DFT results

EAM (force field) gives Ag3CuAl8 (C222) a volume of 17.8 Å³ per atom.
rev-vdW-DF2 gives WMoO6 (Pm) (+2% biaxial strain in the (001) plane) (remark: doubtful) a mean electron effective mass of 1.01 electron masses.
PBE predicts that ZnSnO3 (#155) (+2.4% (0001) biaxial strain) has a mean in-plane stress, positive in tension of 6.918 GPa.
PBE predicts that 2H-CuScO2 (#194) (remark: doubtful) has a hole mass (harmonic mean over directions) of 1.875 m_e.
PBEsol gives Mn5Fe5B4Si2 (#8) (-3% (001) biaxial strain) a longest distance from Fe to its first shell of neighbours of 2.515 Å and a strain normal to the (001) plane of 2.175 %.
rSCAN gives Tl (Fm-3m) (+1.5% shear strain between [001] and [110]) a density of states within about 0.2 eV of the Fermi level of 0.513 states/eV per atom and a mean Fermi velocity of 12.19 10⁵ m/s.
PBEsol predicts that Ge2V2Te5 (#156) (remark: doubtful) has a density of states within about 0.4 eV of the Fermi level of 0.667 states/eV per atom and a spin polarisation near the Fermi level of 81.55 %.
SevenNet-0 (machine-learned potential) predicts that ZrVF6 (#225) has a volume of 17.8 Å³ per atom. In experiments on ZrVF6 (Fm-3m), the volume is 16.74 Å³/atom (diffraction).